Computed values

Formula  Symmetry  System  Method  Remark  Result  expt.
Ba3Sc2O6  I4/mmm  -  r2SCAN meta-GGA  -  formation energy -3.3 eV per atom  -
LaNiZnAl  R3m  -  r²SCAN+rVV10  -  resistivity–mean free path product in the basal plane 13.09 10⁻¹⁶ Ω m²; out-of-plane (c-axis) ρλ product 18.27 10⁻¹⁶ Ω m²  -
ZnGa2SiAs3P  Cm  -  DFT (PBEsol)  -  volume per atom 21 Å3/atom  -
CdInPSe  R3m  -  PET-MAD-S 1.6 (machine-learned potential)  -  C44 18.76 GPa; Poisson's ratio ν_H in the Hill approximation 0.324; polycrystalline P-wave velocity 4.110 km/s; polycrystalline transverse sound velocity 2.096 km/s; θ_D^el 232.7 K  -
PdMnO2  R-3m  -  LAK  -  magnetic moment per atom 1.0 μ_B/atom  -
Bi2Sn3As6  R3m  -  HSE06 hybrid DFT  -  mean density of states in a window of roughly ±0.4 eV centred on E_F 0.203 states/eV per atom  -
tellurobismuthite (Bi2Te3)  -  at 4.5 GPa  rVV10  without LO-TO splitting  highest phonon wavenumber at q = 0 (without LO–TO splitting) 145 1/cm  Bi2Te3 (R-3m) at ambient pressure: highest zone-centre phonon 132.1 cm⁻¹ (Raman)
InHCl  I4/mmm  at 2 GPa  HSE06 hybrid DFT  -  min. optical phonon freq. at Γ (imag. as negative) 32.09 1/cm  -